ordered In0.5Ga0.5N [P3m1, no. 156] by PBEsol → D_calc 6.586 g/cc, mean distance to the closest neighbouring atom 1.993 Å, a-axis length 3.354 Å, length of lattice vector c 5.501 Å, first-shell ⟨d⟩ at the Ga site 1.923 Å
TiSSe, 2D sheet, keeping the SnSSe lattice by HSE06 → electron affinity χ 5.3 eV
VTiCN [R3m, no. 160], -0.5% [0001] uniaxial strain by PET-OMAD-S (machine-learned potential) → E_strain 0.261 meV per atom, uniaxial stress (tension positive) -1.908 GPa
WS2 [P63/mmc, no. 194], +1% (0001) biaxial strain, out-of-plane dimension fixed by PBE+D3(BJ) → static dielectric constant 12
HfZr2VN4 [C2/m, no. 12] by PET-OMat-S (machine-learned potential) (remark: without LO-TO splitting) → highest optical phonon frequency at Γ 596 cm^-1
ordered PtNi3Ge0.5Si3.5 [Pm, no. 6], -3% (001) biaxial strain, out-of-plane dimension fixed by r2SCAN → computed E_gap 0.0 eV
Pb2ScVO6 [P4/mmm] by PBEsol → enthalpy of formation -2.1 eV/atom
β-Sn, +2% (001) biaxial strain, out-of-plane dimension fixed by PBE → mean distance to the closest neighbouring atom 3.131 Å, shortest Sn–neighbor distance in the first coordination shell 3.131 Å, d_max from Sn to its first coordination shell 3.228 Å
ordered ZnS0.625Se0.375 [P3m1, no. 156], +1% isotropic strain within the (0001) plane by PBEsol → E_strain 1.614 meV per atom, half-trace of the in-plane stress tensor (compression negative) 1.424 GPa
Hf2TiNbO8 [P2, no. 3] by CHGNet 0.3.0 (machine-learned potential) → min. optical phonon freq. at Γ (imag. as negative) 65.10 cm^-1
Sc7Cl10 [C2/m, no. 12] by PBEsol → a-axis length 18.79 Å, cell parameter along the b axis 3.498 Å, length of lattice vector c 12.20 Å, D_calc 2.772 g/cc, mean distance to the closest neighbouring atom 2.504 Å, lattice angle β of the conventional cell 91.95 degrees; vs measured: a = 18.62, b = 3.537, c = 12.25 Å (single crystal, single-crystal X-ray diffraction, on the paper's own axes)
Nb7Co6 [R-3m], +3% biaxial strain in the (0001) plane by RPBE → density of states within about 0.4 eV of the Fermi energy 1.137 states/eV per atom
ordered Ge0.375Si0.625 [Pmm2, no. 25], +4.5% (001) biaxial strain, out-of-plane dimension fixed by PBEsol → min. optical phonon freq. at Γ (imag. as negative) 97.78 cm^-1
GaAl2As3 [P3m1, no. 156] by PBEsol → mean atomic volume 23 Å³ per atom
Hg7SeSTe5 [Cm, no. 8] by r2SCAN → mean atomic volume 33 Å³ per atom
Al2AsP [P3m1], +3% biaxial strain in the (10-10) plane, other dimensions held by GW (G0W0@PBE) → computed E_gap 2.1 eV
MgSnO2 [P4mm, no. 99] by LDA → mean atomic volume 17 Å³ per atom
ordered W0.75Mo0.25Se1.5Te0.5 [Pm, no. 6] by SevenNet-l3i5+D3(BJ) (machine-learned potential) → Voigt–Reuss–Hill shear modulus 18.24 GPa, Hill-averaged Young's modulus 48.91 GPa, VRH Poisson's ratio 0.341
Lu2PBi [R-3m, no. 166] by MACE-MPA-0 (machine-learned potential) → enthalpy of formation -1.1 eV/atom
SrGeMoO6 [P312, no. 149], -2.25% (11-20) biaxial strain, out-of-plane dimension fixed by HSE06@PBE → computed lowest direct band-gap energy E_dir 3.825 eV
2H-ZnS, +0.75% [0001] uniaxial strain by GW (G0W0@PBEsol) → computed lowest direct band-gap energy E_dir 3.346 eV; vs measured: unstrained ZnS (2H, P63mc): band gap 3.91 eV (2 K, gap at Gamma)
ordered GaP0.4As0.4Sb0.2 [I-4m2, no. 119], +3.6% (001) biaxial strain, out-of-plane dimension fixed by PBEsol → E_strain 26.23 meV per atom, half-trace of the in-plane stress tensor (compression negative) 4.908 GPa
ordered InAl0.5Ga0.5O3 [R3, no. 146], -3% isotropic strain within the (0001) plane by PBE → static dielectric constant 13
BiScO3 [Pm-3m, no. 221] by HSE06 → computed E_gap 1.6 eV